Computed values

- Hf2TiSnS8 (Cm), -1.5% biaxial strain in the (100) plane: PBE+D3(BJ) electron effective mass m* 0.49 m_0
- Sr2PbMoO6 (Fm-3m, #225), under 4.5 GPa: GGA-PBE (remark: doubtful: the gap is so narrow that the bands may be inverted) electron effective mass m* 1.61 m_0
- GeSiCSn (Pmm2, #25): SevenNet-0 (machine-learned potential) (remark: doubtful: it relaxed to a cell whose proportions differ from the given one's by over 8%) formation energy 0.34 eV per atom
- NaY2FeO6 (R-3, #148), -1.5% axial strain in the [0001] direction: r²SCAN electron effective mass m* 1.87 m_0
- In2Ga3N5 (R3m, #160): GGA-PBEsol V/N 13.0 A^3/atom
- HgTe (P3221, #154): GGA-PBE a 4.744 Å, lattice constant c 10.40 Å, mass density 8.062 g/cc, average distance from each atom to its closest neighbor 2.737 Å, shortest center-to-vertex distance in the Hg coordination polyhedron 2.737 Å, d_max from Hg to its first coordination shell 2.737 Å [measured: HgTe (F-43m): density 8.079 g/cm³ (single crystal, 290 K)]
- TaVN2 (P3m1, #156): GGA-PBE a 3.094 Å, lattice constant c 5.765 Å, mass density 9.027 g/cc, average distance from each atom to its closest neighbor 1.910 Å, shortest center-to-vertex distance in the Ta coordination polyhedron 2.009 Å, d_max from Ta to its first coordination shell 2.127 Å
- MgCdTe2 (P3m1, #156), (0001) in-plane biaxial strain of +1.5%, no out-of-plane cell relaxation: GGA-PBEsol calculated smallest direct gap 1.195 eV
- ZrPCl (P3m1), +1.6% biaxial strain in the (0001) plane: GW (G0W0@PBE) calculated smallest direct gap 2.660 eV
- BiOF (R-3m, #166): GGA-PBEsol relative energy vs. the P4/nmm polymorph 10.44 meV/atom
- RbVCl3 (P63/mmc, #194): DFT-LDA V/N 22.3 A^3/atom [measured: volume 25.77 Å³/atom (diffraction)]
- VTaNbC3 (P3m1, #156): MS2 (remark: doubtful: it includes the strain energy of another functional's geometry) formation energy -0.50 eV per atom
- Ge4S2SeTe (Pm, #6): r2SCAN+rVV10 calculated smallest direct gap 1.008 eV
- In5GaP6 (P3m1, #156): PET-OMat-S+D3(BJ) (machine-learned potential) V/N 24.7 A^3/atom
- SnS2 (I-42d, #122): DFT-LDA (remark: without LO-TO splitting) ω_max(Γ) 346 cm^-1 [measured: SnS2 (P-3m1): highest zone-centre phonon 339 cm⁻¹ (single crystal, room-temperature far-infrared reflectivity)]
- LaNbSe6, sheet: GGA-PBE formation energy -0.85 eV per atom